First-principles data

Crystal  Space group  Case  experiment  Functional  Remark  Result
ordered Sn$_{0.4}$Ge$_{0.3}$Si$_{0.3}$  Imm2, orthorhombic  -  -  LDA  -  mean atomic volume 25.2 Å3/atom
CoMn$_{3}$  P4/nmm, tetragonal  -  -  PBEsol+DMFT  -  maximum PM-phase persistent d-shell moment 0.659 Bohr magnetons; largest instantaneous d-shell magnetic moment 2.151 Bohr magnetons; m*/m$_{band}$ 1.733
V3Ir3Ge2Si  P-62m  -  -  r2SCAN  -  formation energy -0.55 eV per atom
BiAs7Te12  Pm  -  -  HSE06+D3(BJ)  -  conduction-band effective mass 0.14 m_e
Ni$_{2}$AgSn$_{6}$  C2/m, monoclinic  +1.5% biaxial strain in the (001) plane  -  r2SCAN  -  unit-cell parameter a 13.13 angstrom; b-axis lattice constant 4.251 angstrom; unit-cell edge length c 9.128 angstrom; density ρ 7.889 g/cm3; average nearest-neighbor distance ⟨d$_{NN}$⟩ 2.652 angstrom; shortest center-to-vertex distance in the Ni coordination polyhedron 2.584 angstrom
FrKMnF5  Pmmm  +5.4% shear strain between [001] and [100]  -  HSE06  -  total magnetic moment per atom 0.00 Bohr magnetons per atom
Pd$_{5}$PbSb  P4/mmm, tetragonal  -  -  PET-OMAD-S (machine-learned potential)  -  c$_{44}$ 56.31 GPa; Hill-averaged Poisson ratio 0.371; longitudinal wave speed c$_{L}$ in a polycrystal 4.068 km/s; polycrystalline transverse sound velocity 1.844 km/s; θ$_{D}$ from elastic constants 238.6 K
Y3ZnGa2  I4/mmm  I4/mmm order with 67% unlike pairs  -  PET-MAD-S 1.6 (machine-learned potential)  -  mean atomic volume 22.6 Å3/atom
rutile SnO$_{2}$  P4$_{2}$/mnm, tetragonal  -  volume = 11.92 Å³/atom (diffraction)  PBEsol  -  mean atomic volume 12.2 Å3/atom
K$_{2}$CdSiTe$_{4}$  Fmm2, orthorhombic  +0.75% biaxial strain in the (010) plane  -  r2SCAN  -  mean atomic volume 33.8 Å3/atom
Cs$_{2}$TlInCl$_{6}$  P4/mmm, tetragonal  -  -  PET-OMAD-S (machine-learned potential)  -  c$_{44}$ 4.89 GPa; Hill-averaged Poisson ratio 0.333; longitudinal wave speed c$_{L}$ in a polycrystal 2.910 km/s; polycrystalline transverse sound velocity 1.457 km/s; θ$_{D}$ from elastic constants 153.2 K
Co4PtNi4  I4/mmm  -  -  MACE-MPA-0 (machine-learned potential)  -  mean atomic volume 11.5 Å3/atom
CdPb$_{4}$S$_{4}$Se  R3m, rhombohedral  +2.25% uniaxial strain along [11-20]  -  mTASK  doubtful  conduction-band effective mass 0.28 m_e
Ca$_{2}$MgHg$_{4}$Ga$_{3}$  P$\bar{4}$m2, tetragonal  on the lattice of Ca2MgAu4Ga3  -  r2SCAN  -  density of states within about 0.2 eV of the Fermi energy 0.369 states/eV per atom
ZrTa$_{2}$Fe$_{3}$  P4/mmm, tetragonal  -  -  PBEsol  -  frequency of the lowest Γ-point optical mode (negative values denote imaginary frequencies) 69.69 cm⁻¹
Pb₃SSeTe  C2/m, #12  +2.4% biaxial strain in the (100) plane  -  HSE06  -  computed band gap E$_{g}$ 0.70 eV
Fe$_{3}$Pt$_{4}$In  Pmmm, orthorhombic  -  -  PBEsol  doubtful  magnetocrystalline anisotropy energy (positive for an easy axis) -0.333 meV atom⁻¹
Ba$_{3}$As$_{2}$P  P$\bar{6}$2m, hexagonal  -  -  AM05  -  formation energy -1.12 eV per atom
SnS$_{2}$  -  two-dimensional structure  -  HSE06@PBE  -  VBM depth below vacuum 7.37 eV
Mg$_{4}$TiSnO$_{8}$  P$\bar{1}$, triclinic  -1% biaxial strain in the (001) plane  -  r2SCAN  -  conduction-band effective mass 1.21 m_e
MnPtZn2  I4/mmm  at 3 GPa  -  PBEsol+SOC  -  density of states within about 0.2 eV of the Fermi energy 0.309 states/eV per atom; largest local spin magnetic moment μ$_{spin}$ 3.474 Bohr magnetons; largest orbital moment magnitude on any atom 0.036 Bohr magnetons
Na$_{2}$ZnSiSe$_{4}$  I$\bar{4}$, tetragonal  at 4 GPa  -  HSE06  -  mean atomic volume 22.8 Å3/atom
BaMg$_{5}$Cd$_{2}$  Immm, orthorhombic  -  -  PBEsol  -  formation energy -0.15 eV per atom
Mg$_{2}$AsN$_{3}$  Cmce, orthorhombic  on the lattice of Mg2PN3  -  HSE06  -  computed minimum vertical band gap 4.133 eV
Zn5Se4Te  R3m  -  -  PBEsol  -  formation energy -0.59 eV per atom
Y$_{2}$MgAl  P4/mmm, tetragonal  -  -  PET-OMat-S (machine-learned potential)  -  formation energy -0.28 eV per atom
GaCdBi2  Fm-3m  -  -  PBEsol  -  mean atomic volume 25.6 Å3/atom
Ag2CuPS4  Fmm2  -  -  r2SCAN  -  relative energy E$_{rel}$ (reference: I$\bar{4}$ ordering) 38.94 meV atom⁻¹
ZrRh$_{4}$Ga$_{3}$  R$\bar{3}$m, rhombohedral  -  -  WC  -  computed band gap E$_{g}$ 0.00 eV
TaMnNi$_{5}$Rh  Pmmm, orthorhombic  -0.8% uniaxial strain along [010]  -  PET-OMat-S (machine-learned potential)  -  E$_{strained}$ − E$_{unstrained}$ 0.637 meV atom⁻¹; uniaxial stress (tension positive) -2.126 GPa
ScCuSe$_{2}$  R$\bar{3}$m, rhombohedral  -  -  r2SCAN  -  c$_{44}$ 0.51 GPa
Rb2K2SnBi2  R-3m  -  -  MACE-MPA-0 (machine-learned potential)  -  incompressibility 11 GPa